First-principles data

Formula & Space group & measured & Functional & Result \\
\hline
orthorhombic CsF6Fe2 & Pnma & volume = 15.69 Å³/atom (298 K, diffraction) & r²SCAN+U & volume 15.6 A^3/atom \\
cubic MgRh2Si & Fm-3m & - & r²SCAN & lightness (L*) 73; CIELAB red-green coordinate a* 2; b* coordinate in CIELAB colour space -3; colour coordinate C* (CIELAB) 4 \\